Calculated properties

## Au-Ag-Sn compound Au3Ag3Sn2 (space group Amm2), neutral Au antisite on the Sn site (site 1 of 2), 32-atom supercell, referenced to the pure elements
PET-OMAD-S (machine-learned potential) results
E_f: 0.2 eV

## delafossite CuLaO2 (space group R-3m), (11-20) slab, 5.7 Å thin film
DFT (PBE) results
calculated band-gap energy: 1.7 eV

## low quartz (O2Si), (0001) slab, 9.1 Å thin film
r2SCAN0+D4 results
calculated minimum direct band gap: 6.666 eV
lab value: bulk O2Si (P42/mnm): optical gap = 8.75 eV (single crystal, 290 K, optical absorption threshold)

## cesium titanium fluoride (CsTiF3) (space group Pm-3m), neutral vacancy on the Cs sublattice, 40-atom supercell, referenced to the pure elements
PET-OMat-S (machine-learned potential) results
E_f: 0.4 eV

## ordered Ga0.5Al0.5As (space group P3m1), neutral vacancy on the Al sublattice (site 1 of 2), +2.4% biaxial strain in the (0001) plane, 32-atom supercell
DFT (PBE) results
remark: doubtful: the moment doesn't fit the electron count, so bands are partly filled on this k-mesh
total spin moment per cell: 1.111 μB
highest spin magnetic moment among all atomic sites: 0.149 μB

## aluminum indium nitride (Al5InN6) (space group P31m), (10-10) slab, 9.6 Å thin film
DFT-LDA results
remark: doubtful: it includes the strain energy of another functional's geometry
γ_surf: 2.3 J/m^2

## zinc blende CdTe, (110) slab, 11.7 Å thin film
r2SCAN meta-GGA results
remark: doubtful: it includes the strain energy of another functional's geometry
γ_surf: 0.3 J/m^2

## CsCaBr3 (space group P63/mmc)
r2SCAN meta-GGA results
atomic volume: 38 Å^3/atom

## cesium sodium gallium chloride (Cs2NaGaCl6) (space group R-3m)
MACE-MPA-0 (machine-learned potential) results
formation enthalpy: -1.8 eV atom⁻¹

## GeLiO5Ta (space group C2/c), Ga-on-Ge substitution, 1 of 4 replaced
rSCAN results
total spin moment per cell: 1 μB
highest spin magnetic moment among all atomic sites: 0.229 μB

## A15 SnV3
WC results
remark: doubtful
DOS within ~0.4 eV of EF: 1.247 states/eV per atom

## Sb4S3Te3 (space group C2/m), (010) surface, 8.2 Å film
DFT-LDA results
ionization potential (IP): 5.1 eV

## cobalt telluride (CoTe2) (space group Pnnm), Zn-on-Co substitution, 1 of 8 replaced
r2SCAN meta-GGA results
substitutional energy: 0.2 eV

## Al2As3B (space group P3m1), (11-20) slab, 7.7 Å thin film
SCAN results
electron affinity (EA): 4.3 eV

## Ta2Si (space group I4/mcm), (101) surface, 9.8 Å film
SevenNet-0 (machine-learned potential) results
γ_surf: 2.4 J/m^2

## ordered Sn0.5Ge0.25Si0.25 (space group Cm), (010) slab, 5.5 Å thin film
DFT (PBEsol) results
mean nearest-neighbour distance: 2.714 angstrom
extent of the slab's atomic coordinates along the surface normal: 3.775 angstrom
minimum atomic pair distance r_min: 2.565 angstrom

## WMoO6 (space group P4cc), Nb substituting for Mo, 1 in 4
PET-OMAD-S (machine-learned potential) results
substitutional energy: -0.9 eV

## Ge2SSe2Te, neutral Te antisite on the S site in a sheet, supercell size: 36 atoms
DFT (PBE) results
vacuum work function: 5.2 eV

## scandium palladium antimonide (ScPdSb), film with its surfaces parallel to the (110) planes, around 9 Å in thickness, indices relative to the ordered structure's axes, outermost Sb exchanged for Cd
DFT (PBEsol) results
calculated band-gap energy: 0.0 eV

## InGaAl2P4 (space group P-42m)
DFT (PBE) results
unit-cell parameter a: 5.622 angstrom
lattice parameter c: 5.600 angstrom

## Cu-Sc compound CuSc (space group Cmcm), (010) slab, 9.9 Å thin film
DFT (PBEsol) results
vacuum work function: 3.5 eV

## platinum sulfide (PtS) (space group P42/mmc), neutral S antisite on the Pt site, 32-atom supercell at -1% equibiaxial strain parallel to (001), Pt-rich growth conditions
SevenNet-l3i5 (machine-learned potential) results
E_f: 1.9 eV

## ordered Sn0.5Si0.5O2 (space group C2221), (110) slab, 5.1 Å thin film
DFT (PBEsol) results
ionization potential (IP): 8.3 eV

## SnSi3C2Ge2 (space group P3m1), neutral Si-on-Ge antisite (3-fold site), 32-atom cell, from the pure elements
DFT (PBE) results
E_f: -0.2 eV

## ordered WSe1.5Te0.5 (space group P-3m1), neutral interstitial Te, 36-atom supercell, referenced to the pure elements
rVV10 results
E_f: 2.3 eV

## manganese oxide (MnO2) (space group P42nm), neutral vacancy on the Mn sublattice, supercell size: 36 atoms
r2SCAN meta-GGA results
total spin moment per cell: 1.001 μB
highest spin magnetic moment among all atomic sites: 2.687 μB

## O6Si2Sn (space group C2), neutral vacancy on the Sn sublattice, supercell size: 36 atoms
B3LYP results
calculated energy separation between the highest filled and lowest empty states: 3.141 eV
total spin moment per cell: 4 μB
highest spin magnetic moment among all atomic sites: 0.730 μB

## GaAl2In2Sb5 (space group Cm)
PET-OMAD-S (machine-learned potential) results
shear modulus (VRH average): 23.25 GPa
VRH-averaged elastic modulus E: 59.56 GPa
highest zone-center phonon frequency of the computed cell: 303.1 cm-1
mixing energy relative to GaAl4Sb5 and GaIn4Sb5 in the Imm2 structure: 3.314 meV atom⁻¹
Poisson's ratio from the Hill-averaged bulk and shear moduli: 0.281
empirically estimated Vickers hardness: 3.511 GPa

## tantalum iron phosphide (TaFeP) (space group Pnma), (001) slab, 13.7 Å thin film
DFT-LDA results
remark: doubtful
DOS within ~0.2 eV of EF: 0.720 states/eV per atom

## NbS4Se2W2 (space group Cm), 2D form, number of layers: 1
r2SCAN+D3(BJ)+SOC results
remark: doubtful: it includes the strain energy of another functional's geometry
energy of cleavage: 0.5 J/m^2

## ordered CdS0.5Te0.5 (space group Pmn21)
Stillinger-Weber (force field) results
shear modulus (VRH average): 27.40 GPa
VRH-averaged elastic modulus E: 69.49 GPa
Poisson's ratio from the Hill-averaged bulk and shear moduli: 0.268
speed of sound (longitudinal, polycrystalline): 3.971 km/s
aggregate shear-wave velocity VS: 2.234 km/s
elastic Debye temperature θD: 240.7 K

## D022 Al3V, (100) slab, 7.5 Å thin film
r2SCAN meta-GGA results
remark: doubtful: it includes the strain energy of another functional's geometry
γ_surf: 2.0 J/m^2